Relaxed structures from a DFT study of interstitial Pd in InAs (F-43m)

They can include metastable forms and reference structures, such as a clean host or a free molecule. Learned potentials proposed many of the starting structures, and made any amorphous part.

A periodic cell (As27In27Pd, charge +4), relaxed in HSE06:
55
Lattice="9.1235 0 -9.1235 0 9.1235 -9.1235 9.1235 9.1235 0" pbc="T T T"
As 13.722 13.638 -16.764
As 16.759 16.661 -16.754
As 10.673 10.616 -16.738
In 15.204 12.166 -15.188
As 10.653 7.572 -13.69
As 13.727 10.56 -13.715
As 7.633 10.653 -13.663
As 16.775 13.643 -13.713
As 10.622 13.647 -13.612
As 13.678 16.773 -13.644
Pd 12.716 14.608 -12.714
In 6.27 6.142 -12.223
In 12.171 6.096 -12.161
In 9.131 9.11 -12.181
In 3.01 9.152 -12.1
In 12.205 11.967 -12.13
In 6.065 12.161 -12.145
In 9.091 15.212 -12.096
As 10.66 4.544 -10.652
As 16.756 10.612 -10.669
As 7.632 7.616 -10.591
As 13.699 7.573 -10.645
As 4.576 10.619 -10.623
As 10.621 10.584 -10.601
As 7.607 13.625 -10.632
As 13.651 13.645 -10.595
As 10.644 16.701 -10.612
In 6.096 15.189 -9.15
In 6.19 3.022 -9.107
In 3.015 6.084 -9.064
In 9.149 6.074 -9.126
In 0.009 9.123 -9.116
In 6.064 9.138 -9.076
In 12.205 9.111 -9.103
In 9.109 12.159 -9.08
As 7.623 4.577 -7.587
As 4.573 7.563 -7.589
As 10.618 7.61 -7.604
As 7.61 10.611 -7.578
As 13.694 10.649 -7.607
As 10.66 13.629 -7.586
In 6.216 0.038 -6.177
In 12.281 6.168 -6.245
In 9.139 3.032 -6.143
In 0.038 6.069 -6.091
In 3.036 9.104 -6.086
In 3.047 3.037 -6.043
In 6.069 6.085 -6.046
In 9.108 9.132 -6.03
As 10.656 10.616 -4.551
As 4.567 4.531 -4.545
As 7.617 7.554 -4.55
In 0.028 3.04 -3.034
In 6.101 9.1 -3.026
In 3.039 3.041 -0.014

A periodic cell (As27In27Pd, charge +3, net moment 1 μB), relaxed in HSE06:
55
Lattice="9.1235 0 -9.1235 0 9.1235 -9.1235 9.1235 9.1235 0" pbc="T T T"
As 10.747 10.617 -16.735
As 13.74 13.686 -16.715
As 16.81 16.66 -16.695
Pd 8.685 9.604 -15.699
As 10.672 7.615 -13.716
As 13.742 10.653 -13.688
As 10.719 13.679 -13.665
As 16.755 13.659 -13.693
As 13.718 16.68 -13.67
As 7.646 10.614 -13.64
In 6.151 6.072 -12.16
In 12.232 12.156 -12.153
In 9.194 9.115 -12.112
As 10.637 4.576 -10.692
As 7.633 7.602 -10.65
As 13.702 7.62 -10.682
As 4.604 10.62 -10.663
As 16.734 10.653 -10.693
As 13.734 13.686 -10.653
As 10.72 16.682 -10.668
As 10.696 10.653 -10.646
As 7.674 13.687 -10.647
In 6.123 3.04 -9.138
In 3.105 6.072 -9.111
In 9.164 6.113 -9.139
In 6.14 9.138 -9.123
In 12.18 9.113 -9.137
In 9.164 12.152 -9.121
As 13.69 10.653 -7.653
As 7.615 4.587 -7.647
As 4.614 7.604 -7.63
As 10.676 7.598 -7.615
As 7.652 10.637 -7.613
As 10.696 13.661 -7.63
In 9.159 3.198 -6.11
In 0.082 6.008 -6.056
In 6.123 6.115 -6.096
In 12.19 6.096 -6.114
In 3.15 9.115 -6.066
In 9.162 9.123 -6.1
In 15.096 9.152 -6.087
In 6.139 12.149 -6.099
In 12.182 12.149 -6.095
As 4.572 4.577 -4.624
As 7.647 7.6 -4.585
As 10.678 10.625 -4.584
In 3.074 0.02 -3.068
In 3.073 6.098 -3.065
In 9.152 6.099 -3.073
In 6.124 9.114 -3.078
In 9.164 12.148 -3.08
In 6.047 3.16 -3.024
In 9.183 9.157 -0.166
In 3.117 3.159 -0.101
In 6.071 6.093 -0.074

A periodic cell (As27In27Pd, charge +2, net moment 2 μB), relaxed in HSE06:
55
Lattice="9.1235 0 -9.1235 0 9.1235 -9.1235 9.1235 9.1235 0" pbc="T T T"
As 10.753 10.64 -16.736
As 13.731 13.683 -16.721
As 16.79 16.651 -16.719
Pd 8.694 9.605 -15.69
As 10.663 7.628 -13.725
As 13.744 10.655 -13.687
As 10.726 13.691 -13.658
As 16.758 13.665 -13.695
As 13.724 16.692 -13.669
As 7.644 10.638 -13.634
In 6.15 6.068 -12.161
In 9.188 9.12 -12.119
In 12.236 12.155 -12.15
As 10.639 4.583 -10.694
As 7.635 7.606 -10.652
As 13.696 7.622 -10.688
As 4.601 10.627 -10.663
As 16.743 10.652 -10.686
As 7.664 13.684 -10.655
As 10.721 16.691 -10.663
As 10.696 10.656 -10.645
As 13.742 13.685 -10.647
In 6.131 3.035 -9.131
In 3.107 6.067 -9.114
In 9.161 6.108 -9.136
In 6.137 9.134 -9.127
In 12.183 9.114 -9.137
In 9.164 12.154 -9.125
As 7.623 4.587 -7.638
As 4.614 7.607 -7.628
As 10.678 7.6 -7.614
As 7.65 10.639 -7.615
As 13.696 10.651 -7.647
As 10.695 13.666 -7.629
In 9.17 3.183 -6.095
In 0.071 6.015 -6.069
In 6.127 6.11 -6.098
In 12.197 6.095 -6.108
In 3.146 9.121 -6.072
In 9.162 9.122 -6.099
In 15.118 9.13 -6.101
In 12.187 12.149 -6.098
In 6.138 12.151 -6.1
As 4.57 4.585 -4.621
As 7.649 7.602 -4.58
As 10.68 10.63 -4.584
In 3.074 0.013 -3.066
In 3.061 6.101 -3.075
In 9.156 6.096 -3.064
In 6.126 9.114 -3.073
In 9.163 12.147 -3.077
In 6.04 3.141 -3.03
In 3.108 3.14 -0.102
In 6.057 6.077 -0.084
In 9.171 9.133 -0.144

A periodic cell (As27In27Pd, charge +2), relaxed in DD-RSH-CAM:
55
Lattice="9.1235 0 -9.1235 0 9.1235 -9.1235 9.1235 9.1235 0" pbc="T T T"
As 10.761 10.625 -16.764
As 13.747 13.694 -16.722
As 16.772 16.687 -16.732
Pd 8.652 9.627 -15.729
As 10.663 7.61 -13.721
As 13.736 10.639 -13.693
As 10.717 13.669 -13.67
As 16.753 13.669 -13.705
As 13.71 16.671 -13.67
As 7.616 10.627 -13.628
In 6.143 6.064 -12.158
In 12.231 12.148 -12.153
In 9.174 9.117 -12.14
As 10.649 4.571 -10.694
As 7.635 7.598 -10.652
As 13.705 7.614 -10.676
As 4.607 10.635 -10.662
As 10.688 10.64 -10.65
As 16.756 10.65 -10.689
As 10.719 16.673 -10.675
As 7.67 13.697 -10.636
As 13.739 13.67 -10.644
In 6.134 3.023 -9.127
In 3.107 6.069 -9.115
In 9.164 6.101 -9.146
In 6.137 9.134 -9.129
In 12.188 9.118 -9.135
In 9.168 12.15 -9.127
As 7.631 4.572 -7.636
As 4.62 7.598 -7.624
As 10.679 7.591 -7.618
As 7.651 10.635 -7.612
As 13.69 10.652 -7.632
As 10.685 13.675 -7.628
In 3.059 3.043 -6.096
In 9.169 3.165 -6.101
In 0.046 6.044 -6.09
In 6.13 6.104 -6.095
In 12.191 6.084 -6.109
In 3.126 9.113 -6.083
In 9.166 9.117 -6.1
In 6.129 12.146 -6.1
In 15.114 9.167 -6.043
As 4.574 4.582 -4.608
As 7.649 7.598 -4.578
As 10.683 10.627 -4.585
In 3.08 0.018 -3.062
In 3.063 6.112 -3.07
In 9.159 6.085 -3.073
In 6.126 9.118 -3.066
In 9.161 12.156 -3.089
In 6.079 3.167 -3.028
In 0.1 0.044 -0.144
In 3.11 3.161 -0.068
In 6.087 6.1 -0.056

A periodic cell (As27In27Pd, charge +1, net moment 1 μB), relaxed in DD-RSH-CAM:
55
Lattice="9.1235 0 -9.1235 0 9.1235 -9.1235 9.1235 9.1235 0" pbc="T T T"
As 13.679 13.664 -16.751
As 16.759 16.672 -16.758
As 10.664 10.609 -16.747
In 15.177 12.186 -15.177
As 10.646 7.59 -13.679
As 7.619 10.642 -13.685
As 13.685 10.613 -13.682
As 10.587 13.649 -13.68
As 16.75 13.662 -13.681
As 13.717 16.782 -13.719
Pd 12.68 14.686 -12.673
In 6.195 6.123 -12.182
In 9.128 9.114 -12.172
In 12.151 12.052 -12.135
As 4.569 10.644 -10.652
As 16.751 10.606 -10.665
As 7.596 13.676 -10.654
As 10.67 16.705 -10.669
As 10.646 4.553 -10.648
As 7.611 7.63 -10.603
As 13.678 7.591 -10.648
As 10.601 10.62 -10.599
As 13.688 13.649 -10.578
In 6.163 2.999 -9.12
In 3.048 6.091 -9.096
In 9.133 6.074 -9.135
In 12.175 9.112 -9.123
In 6.071 9.152 -9.099
In 9.102 12.192 -9.099
In 9.154 18.22 -9.149
As 7.608 4.568 -7.605
As 4.569 7.605 -7.593
As 10.601 7.628 -7.611
As 13.69 10.637 -7.616
As 7.584 10.669 -7.585
As 10.657 13.674 -7.595
In 6.181 0.026 -6.171
In 9.126 3.005 -6.153
In 12.182 6.125 -6.191
In 3.059 3.041 -6.08
In 0.022 6.068 -6.073
In 6.082 6.082 -6.08
In 3.042 9.107 -6.075
In 9.102 9.154 -6.071
As 4.567 4.559 -4.565
As 7.596 7.604 -4.571
As 10.653 10.645 -4.572
In 3.056 0.023 -3.056
In 6.082 3.041 -3.052
In 0.023 3.027 -3.039
In 3.043 6.071 -3.043
In 9.098 6.091 -3.046
In 6.08 9.104 -3.041
In 3.039 3.029 -0.021
In 6.073 6.071 -0.02

A periodic cell (As27In27Pd), relaxed in DD-RSH-CAM:
55
Lattice="9.1235 0 -9.1235 0 9.1235 -9.1235 9.1235 9.1235 0" pbc="T T T"
As 10.663 10.607 -16.755
As 16.765 16.685 -16.765
As 13.67 13.695 -16.747
In 15.278 18.236 -15.27
In 15.16 12.218 -15.159
As 10.646 7.601 -13.68
As 7.609 10.629 -13.696
As 13.676 10.63 -13.671
As 10.584 13.644 -13.728
As 16.748 13.695 -13.674
As 13.725 16.785 -13.732
Pd 12.695 14.675 -12.687
In 9.132 9.132 -12.163
In 6.085 12.152 -12.178
In 6.168 6.12 -12.136
In 12.149 12.096 -12.125
As 4.559 10.643 -10.653
As 16.758 10.604 -10.664
As 7.598 13.676 -10.659
As 10.68 16.684 -10.68
As 10.641 4.563 -10.643
As 7.62 7.648 -10.605
As 13.681 7.6 -10.648
As 10.611 10.642 -10.604
As 13.746 13.653 -10.573
In 9.169 18.202 -9.164
In 6.145 2.974 -9.112
In 3.071 6.059 -9.118
In 9.119 6.08 -9.122
In 12.167 9.124 -9.125
In 6.071 9.156 -9.095
In 9.095 12.185 -9.093
As 7.609 4.548 -7.608
As 4.566 7.599 -7.598
As 10.604 7.641 -7.619
As 13.7 10.623 -7.606
As 7.565 10.686 -7.566
As 10.662 13.674 -7.599
In 12.13 6.112 -6.161
In 3.061 3.029 -6.085
In 9.119 2.984 -6.137
In 0.026 6.069 -6.081
In 6.088 6.074 -6.089
In 3.051 9.113 -6.076
In 9.098 9.155 -6.074
As 4.567 4.556 -4.565
As 7.601 7.596 -4.57
As 10.652 10.645 -4.565
In 9.119 6.059 -3.069
In 6.083 9.108 -3.051
In 12.188 9.122 -3.067
In 0.014 3.037 -3.046
In 3.042 6.076 -3.042
In 3.044 3.037 -0.012
In 6.079 6.07 -0.021

A periodic cell (As27In27Pd, charge +4), relaxed in DD-RSH-CAM:
55
Lattice="9.1235 0 -9.1235 0 9.1235 -9.1235 9.1235 9.1235 0" pbc="T T T"
As 13.719 13.638 -16.762
As 16.756 16.662 -16.752
As 10.671 10.617 -16.737
In 6.21 9.159 -15.294
In 15.203 12.166 -15.188
As 10.652 7.573 -13.69
As 13.726 10.562 -13.714
As 7.633 10.653 -13.665
As 16.773 13.644 -13.711
As 10.626 13.648 -13.624
As 13.681 16.771 -13.646
Pd 12.715 14.613 -12.711
In 6.268 6.142 -12.217
In 12.17 6.096 -12.161
In 9.13 9.111 -12.18
In 3.012 9.149 -12.101
In 12.205 11.976 -12.132
In 6.065 12.16 -12.147
In 9.096 15.207 -12.101
As 10.661 4.545 -10.653
As 16.755 10.612 -10.668
As 7.633 7.619 -10.588
As 13.698 7.574 -10.644
As 4.576 10.619 -10.624
As 10.622 10.586 -10.602
As 7.608 13.624 -10.634
As 13.664 13.646 -10.597
As 10.645 16.698 -10.613
In 6.095 15.187 -9.15
In 6.188 3.025 -9.107
In 3.02 6.08 -9.068
In 9.148 6.072 -9.125
In 0.009 9.122 -9.116
In 6.063 9.138 -9.075
In 12.204 9.111 -9.102
In 9.11 12.158 -9.081
As 7.622 4.577 -7.587
As 4.573 7.562 -7.588
As 10.615 7.611 -7.605
As 7.611 10.612 -7.577
As 13.695 10.649 -7.607
As 10.661 13.629 -7.587
In 12.275 6.166 -6.24
In 9.139 3.035 -6.141
In 0.038 6.068 -6.092
In 3.035 9.104 -6.087
In 3.048 3.035 -6.043
In 6.069 6.083 -6.046
In 9.108 9.131 -6.029
As 10.657 10.616 -4.551
As 4.567 4.532 -4.545
As 7.618 7.552 -4.55
In 0.027 3.04 -3.034
In 6.101 9.099 -3.026
In 3.037 3.04 -0.014

A periodic cell (As27In27Pd, charge +3, net moment 1 μB), relaxed in DD-RSH-CAM:
55
Lattice="9.1235 0 -9.1235 0 9.1235 -9.1235 9.1235 9.1235 0" pbc="T T T"
As 10.745 10.625 -16.739
As 13.74 13.685 -16.718
As 16.805 16.663 -16.701
Pd 8.689 9.601 -15.694
As 10.671 7.615 -13.716
As 13.741 10.652 -13.689
As 10.72 13.68 -13.664
As 16.756 13.659 -13.694
As 13.718 16.68 -13.669
As 7.642 10.622 -13.642
In 6.151 6.073 -12.161
In 12.232 12.157 -12.153
In 9.19 9.12 -12.118
As 10.638 4.575 -10.692
As 7.634 7.604 -10.651
As 13.703 7.617 -10.681
As 4.604 10.623 -10.664
As 16.735 10.651 -10.69
As 13.735 13.686 -10.653
As 10.72 16.682 -10.667
As 10.695 10.652 -10.646
As 7.671 13.686 -10.648
In 6.123 3.04 -9.137
In 3.104 6.073 -9.111
In 9.162 6.112 -9.139
In 6.139 9.14 -9.125
In 12.181 9.113 -9.138
In 9.163 12.153 -9.122
As 13.693 10.65 -7.652
As 7.617 4.584 -7.645
As 4.613 7.606 -7.629
As 10.676 7.597 -7.615
As 7.652 10.636 -7.613
As 10.696 13.662 -7.629
In 9.162 3.192 -6.107
In 0.078 6.015 -6.06
In 6.123 6.115 -6.097
In 12.191 6.095 -6.112
In 3.145 9.12 -6.07
In 9.162 9.123 -6.1
In 15.103 9.149 -6.086
In 12.183 12.149 -6.096
In 6.138 12.15 -6.101
As 4.573 4.576 -4.622
As 7.648 7.599 -4.584
As 10.68 10.624 -4.583
In 3.075 0.018 -3.066
In 3.071 6.099 -3.066
In 9.153 6.099 -3.071
In 6.124 9.114 -3.077
In 9.163 12.147 -3.079
In 6.051 3.155 -3.026
In 9.184 9.154 -0.159
In 3.114 3.153 -0.097
In 6.075 6.096 -0.07

A periodic cell (As27In27Pd, charge +2, net moment 2 μB), relaxed in DD-RSH-CAM:
55
Lattice="9.1235 0 -9.1235 0 9.1235 -9.1235 9.1235 9.1235 0" pbc="T T T"
As 10.751 10.646 -16.741
As 13.731 13.683 -16.723
As 16.786 16.655 -16.723
Pd 8.698 9.602 -15.685
As 10.663 7.628 -13.725
As 13.744 10.655 -13.688
As 10.727 13.691 -13.657
As 16.759 13.665 -13.696
As 13.723 16.691 -13.667
As 7.639 10.644 -13.636
In 6.15 6.068 -12.161
In 9.184 9.125 -12.124
In 12.236 12.155 -12.15
As 10.64 4.583 -10.694
As 7.636 7.607 -10.653
As 13.697 7.62 -10.688
As 4.601 10.628 -10.664
As 16.744 10.65 -10.684
As 7.662 13.684 -10.655
As 10.722 16.69 -10.663
As 10.695 10.655 -10.646
As 13.742 13.685 -10.647
In 6.131 3.035 -9.13
In 3.107 6.068 -9.113
In 9.16 6.107 -9.136
In 6.136 9.135 -9.128
In 12.183 9.114 -9.137
In 9.163 12.155 -9.126
As 7.625 4.584 -7.636
As 4.613 7.608 -7.627
As 10.679 7.599 -7.614
As 7.65 10.639 -7.615
As 13.699 10.649 -7.646
As 10.694 13.666 -7.628
In 9.174 3.178 -6.093
In 0.068 6.02 -6.072
In 6.126 6.11 -6.098
In 12.198 6.095 -6.107
In 3.141 9.125 -6.076
In 9.162 9.122 -6.099
In 15.123 9.127 -6.099
In 12.188 12.148 -6.098
In 6.137 12.152 -6.101
As 4.57 4.585 -4.62
As 7.649 7.601 -4.58
As 10.681 10.629 -4.583
In 3.075 0.012 -3.065
In 3.06 6.101 -3.076
In 9.156 6.096 -3.062
In 6.126 9.114 -3.072
In 9.162 12.146 -3.076
In 6.043 3.137 -3.032
In 3.106 3.136 -0.1
In 6.06 6.079 -0.081
In 9.173 9.13 -0.139
